compound & symmetry & functional & remark & result & observed \\
\hline
monoclinic NaBaLaWO$_6$ & Pc, no. 7 & hybrid DFT (HSE06) & - & calculated smallest direct gap 4.92 eV; ρ$_{calc}$ 6.78 g/cm^3; energy above the lowest-energy combination of other phases 2 meV atom⁻¹ & - \\
monoclinic zinc molybdenum oxide & P2/c, no. 13 & hybrid DFT (HSE06) & - & calculated smallest direct gap 3.78 eV; calculated E$_g$^SOC 3.75 eV; ρ$_{calc}$ 5.67 g/cm^3; energy above the lowest-energy combination of other phases 45 meV atom⁻¹ & band gap 3.22 eV (wolframite), optical gap 3.17 eV (at an unstated temperature, by optical absorption, on a powder of microcrystals); ZnMoO4 (P-1): density 4.34 g/cm³ \\
RbGa3O5 & Pna21 & hybrid DFT (HSE06) & - & calculated smallest direct gap 4.00 eV; calculated E$_g$^SOC 3.97 eV & - \\
orthorhombic CaHf$_2$SiO$_7$ & Cmcm, no. 63 & HSEsol & - & calculated smallest direct gap 6.07 eV; calculated E$_g$^SOC 5.90 eV; ρ$_{calc}$ 7.68 g/cm^3; energy above the lowest-energy combination of other phases 35 meV atom⁻¹ & - \\
K2BeTiO4 & Pca21 & hybrid DFT (HSE06) & - & calculated smallest direct gap 6.30 eV & - \\
orthorhombic As$_2$Se$_2$S & Pnma, no. 62 & r2SCAN+D4 & - & calculated smallest direct gap 1.11 eV & - \\
K2Sn2O3 & I213 & hybrid DFT (HSE06) & - & calculated smallest direct gap 1.79 eV; calculated E$_g$^SOC 1.65 eV & - \\
orthorhombic ordered W$_{0.5}$Mo$_{0.5}$O$_3$ & Pmn2$_1$, no. 31 & hybrid DFT (HSE06) & - & calculated smallest direct gap 3.64 eV; calculated E$_g$^SOC 2.65 eV & - \\
trigonal Sb$_3$TeBr$_7$ & P3m1, no. 156 & hybrid DFT (HSE06) & - & calculated smallest direct gap 2.53 eV; calculated E$_g$^SOC 2.07 eV & - \\
monoclinic ErWO$_4$Cl & C2/m, no. 12 & DFT (r2SCAN) & 4f levels left out & calculated smallest direct gap 3.94 eV & - \\
LiReO4 & P3121 & hybrid DFT (HSE06) & - & calculated smallest direct gap 6.00 eV & - \\
hexagonal Ge$_2$MoN$_4$ & P$\bar{6}$m2, no. 187 & hybrid DFT (HSE06) & - & calculated smallest direct gap 1.91 eV; calculated E$_g$^SOC 1.19 eV & - \\